Simulation summary

We ran DFT (PBEsol) on Ag2GeS3 (#9) (biaxially strained by -3% in the (001) plane) and found that its lattice constant a is 6.500 Å, its lattice constant b is 11.74 Å, its lattice constant c is 6.840 Å, its density is 5.086 g/cm³, its mean distance to the nearest neighbour is 2.287 Å and its shortest distance from Ag to its first shell of neighbours is 2.419 Å. Measurements on unstrained Ag2GeS3 (orthorhombic, Cmc21) find a density of 4.828 g/cm³ (calculated from lattice parameters, X-ray).

We ran DFT (PBEsol) on KPN2 (#227) (remark: doubtful: two programs disagree under PBEsol) and found that its energy of formation is -0.6 eV/atom.

When InScS2 (P2) is calculated with PET-MAD-S 1.6 (machine-learned potential), the volume is 23 Å³/atom.

When V2GaC (#194) (biaxially strained by +1% in the (0001) plane) is calculated with HSE06 hybrid DFT, the volume is 12 Å³/atom.

When C8H7BrO2 (P-1) (at 2 GPa) is calculated with r2SCAN+D3(BJ), the lattice constant a is 6.873 Å, the lattice constant b is 7.224 Å, the lattice constant c is 7.553 Å, the density is 2.143 g/cm³, the mean distance to the nearest neighbour is 1.184 Å and the shortest distance from C to its first shell of neighbours is 1.079 Å. In the lab, C8H7BrO2 (P-1) shows a = 7.11, b = 7.747, c = 7.835 Å (single crystal, 173 K, single-crystal X-ray diffraction, on the paper's own axes).

We ran MACE-MPA-0 (machine-learned potential) on NbPdAg (#107) and found that its lowest optical phonon at the zone centre (negative if imaginary) is 147.7 cm⁻¹.

We ran N12 on CdHgZn2S4 (Ama2) and found that its volume is 22 Å³/atom.

When cubic BaTiO3 (Pm-3m) is calculated with r2SCAN meta-GGA, the volume is 13 Å³/atom. In experiments on BaTiO3 (Pm-3m), the volume is 12.86 Å³/atom (diffraction).